DFT results

formula  space group  system  method  result  expt.
lead chloride (PbCl2)  -  2D sheet  PBEsol  average nearest-neighbor distance 2.893 angstrom; vertical height h between the lowest and highest atoms 2.989 angstrom; a-axis lattice constant 4.290 angstrom; ⟨d⟩ from the Cl site to its 3 NNs 2.893 angstrom  -
Ga3AlO6  R3, #146  lattice fixed to that of In3AlO6  HSE06@PBE  calculated direct gap Eg,dir 3.021 eV  Al0.5Ga1.5O3 (alloy, monoclinic beta, C2/m): band gap = 5.15 eV (film, XPS energy loss onset)
hcp Re  P63/mmc  at 10 GPa  r2SCAN  density of states within about 0.2 eV of the Fermi energy 0.780 states/eV per atom; average Fermi velocity 5.901 10⁵ m/s; melting point 3344 K  Re (P63/mmc) at ambient pressure: melting point = 3180 °C (approximate)
rutile titanium dioxide  P42/mnm, #136  (001) in-plane biaxial strain of +0.75%  PBE  energy difference ΔE with respect to the unstrained lattice 1.279 meV/atom; mean in-plane stress σ∥ (positive = tensile) 2.539 GPa  -